DFT results

Task: estimate the BEEF-vdW result for ZrRuNiZn (F-43m, #216).
Answer: lowest zone-centre optic mode frequency (negative when imaginary) 167.2 cm-1

Task: estimate the DFT-r2SCAN result for K3Na3O2S (Cm, #8) (remark: doubtful).
Answer: hole effective mass (harmonic mean over directions) 7.088 mₑ

Q: What does DFT-HSE06 give for Ta5Cr (C2/m, #12)?
A: The density of states N(E) averaged over approximately EF ± 0.2 eV is 0.844 states/eV per atom, the shear modulus (VRH average) is 47.17 GPa, the Hill Young's modulus EH is 131.4 GPa, the Poisson's ratio (Voigt–Reuss–Hill average) is 0.393, the longitudinal wave velocity of the polycrystalline aggregate is 4.159 km s⁻¹ and the polycrystalline transverse sound velocity is 1.744 km s⁻¹.

Q: What does DFT-PBEsol give for Sr3CaZn2N3Cl3 (Cm)?
A: The average distance from Ca to its 3 nearest neighbors is 2.565 angstrom and the average distance from Zn to its 3 nearest neighbors is 2.116 angstrom.

Task: estimate the DFT-r2SCAN result for BaLaCuSe3 (Cmcm).
Answer: hole effective mass (harmonic mean over directions) 0.647 mₑ

Q: What does PET-OMAD-S (machine-learned potential) give for CsKLi2Te2 (P-3m1, #164)?
A: The ΔEf is -1.02 eV atom⁻¹.

Q: What does PET-OMat-S (machine-learned potential) give for Zn2Cu (P4/nmm, #129) ((001) in-plane biaxial strain of -3.6%, no out-of-plane cell relaxation)?
A: The lowest zone-centre optic mode frequency (negative when imaginary) is 77.68 cm-1.

Q: What does DFT-r2SCAN give for Nb3MoO6 (R3)?
A: The V/N is 11.3 Å3/atom.

Q: What does PBEsol+DMFT give for FeN2 (Pnnm, #58) (constrained to the RuN2 lattice)?
A: The highest long-lived on-site d-electron moment in the paramagnetic (PM) phase is 2.378 Bohr magnetons and the maximum short-time (τ = 0) d-shell moment is 2.754 Bohr magnetons.

Q: What does PBEsol+D4+SOC give for RbK4CuSb2 (R-3m, #166)?
A: The lowest zone-centre optic mode frequency (negative when imaginary) is 39.00 cm-1.

Q: What does OFR2 give for Lu3ZrO (Pm-3m)?
A: The V/N is 20.5 Å3/atom.

Q: What does DFT-r2SCAN give for RbLiHgF6 (P312, #149)?
A: The lowest zone-centre optic mode frequency (negative when imaginary) is -158.3 cm-1.

Q: What does PET-OMat-S (machine-learned potential) give for Pb4SnS3Te2 (Imm2, #44)?
A: The largest normal-mode wavenumber at the simulation cell's Brillouin-zone center is 207.2 cm-1.

Q: What does WC give for Mg3ZnGa2Al3 (P-62m, #189)?
A: The density of states N(E) averaged over approximately EF ± 0.2 eV is 0.319 states/eV per atom.

Q: What does DFT-HSE06 give for rutile TiO2 (P42/mnm) (+3.6% shear strain between [110] and [001])?
A: The calculated band gap is 3.38 eV.
In experiments on unstrained TiO2 (rutile, P42/mnm), the band gap is 3.0 eV.

Task: estimate the AM05 result for NaIn2BiI6 (R3, #146).
Answer: lowest zone-centre optic mode frequency (negative when imaginary) 26.59 cm-1

Q: What does DFT-PBEsol give for CeC2 (I4/mmm, #139)?
A: The V/N is 14.3 Å3/atom.
Experiment gives it a volume of 16.21 Å³/atom (diffraction).

Q: What does BEEF-vdW give for Ti2HgBr4 (C2/m, #12) (remark: doubtful: the gap is so narrow that the bands may be inverted)?
A: The hole effective mass (harmonic mean over directions) is 2.024 mₑ.

Q: What does DFT-r2SCAN give for ZrSiO4 (I-4m2, #119)?
A: The density is 4.455 g/cm³, the average nearest-neighbor distance is 1.827 angstrom, the lattice parameter a is 3.723 angstrom, the cell length c is 9.859 angstrom and the average distance from the Si site to its 6 nearest neighbors is 1.832 angstrom.
As measured, ZrSiO4 (zircon (high), I41/amd) has a density of 4.68 g/cm³.

Q: What does DFT-PBEsol give for CaCu2AlS4 (I-42m, #121)?
A: The shear modulus (VRH average) is 24.80 GPa, the Hill Young's modulus EH is 66.60 GPa, the elastic stiffness constant C11 is 145.5 GPa, the elastic stiffness constant C12 is 78.54 GPa, the elastic stiffness constant C13 is 49.72 GPa and the elastic stiffness constant C33 is 64.68 GPa.

Q: What does PET-OMat-S (machine-learned potential) give for chalcopyrite BeSiN2 (I-42d, #122) (under 2.5 GPa pressure)?
A: The V/N is 8.4 Å3/atom.
Experiment gives BeSiN2 (Pna21) at ambient pressure a volume of 8.36 Å³/atom (diffraction).

Task: estimate the DFT (LDA) result for MgCdHgSe3 (P-4m2).
Answer: V/N 26.9 Å3/atom

Q: What does mBJ give for Mg2HfTiO6 (R3) (remark: doubtful)?
A: The average electron effective mass is 7.18 mₑ.

Q: What does DFT-PBEsol give for RbAlBr3Cl3 (P1)?
A: The ΔEf is -1.28 eV atom⁻¹.

Q: What does DFT-r2SCAN give for Ba3PdO4 (I4/mmm, #139)?
A: The density is 6.666 g/cm³, the average nearest-neighbor distance is 2.305 angstrom, the lattice parameter a is 6.393 angstrom, the cell length c is 7.100 angstrom and the average distance from the Pd site to its 4 nearest neighbors is 2.038 angstrom.

Q: What does WC give for BaMgPd2Zn2 (P-3m1, #164) (biaxially strained by +0.5% in the (11-20) plane)?
A: The V/N is 21.0 Å3/atom.

Q: What does DFT-PBEsol give for TiSi (P4/mmm, #123) (constrained to the TiAl lattice) (remark: doubtful)?
A: The mean Fermi speed is 4.386 10⁵ m/s.

Task: estimate the DFT-HSE06 result for LiY2Ag (P4/mmm) (remark: without LO-TO splitting).
Answer: ω_max(Γ) 340 cm-1

Q: What does DFT-r2SCAN give for AuCuIn2O4 (P-6m2, #187) (under 4 GPa pressure)?
A: The V/N is 13.8 Å3/atom.

Task: estimate the LDA+U result for NiC2N2SeS (Cm, #8) (remark: doubtful).
Answer: average electron effective mass 1.21 mₑ

Q: What does PET-OMAD-S (machine-learned potential) give for ZnGa2SnN4 (I-4)?
A: The V/N is 12.3 Å3/atom.

Task: estimate the DFT-PBEsol result for YPd2Al3 (P6/mmm, #191) (biaxially strained by +3% in the (10-10) plane).
Answer: lowest zone-centre optic mode frequency (negative when imaginary) 107.7 cm-1